Calculated properties

vdW-DF-cx gives AlB2-type MgB2 (+0.8% uniaxial strain along [0001]) a calculated Eg of 0.00 eV. Experiment gives unstrained MgB2 (P6/mmm) a band gap of 0 eV (a metal, no gap).
optB88-vdW predicts that AsAlNP (Pmm2) has a calculated Eg of 0.00 eV.
GW (G0W0@PBEsol) predicts that rock-salt BaO (at 6 GPa) has a calculated Eg of 2.93 eV. When BaO (Fm-3m) at ambient pressure is measured, the band gap is 3.9 eV.
hybrid DFT (HSE06) predicts that AlBAs2 (P3m1) has a calculated Eg of 0.88 eV.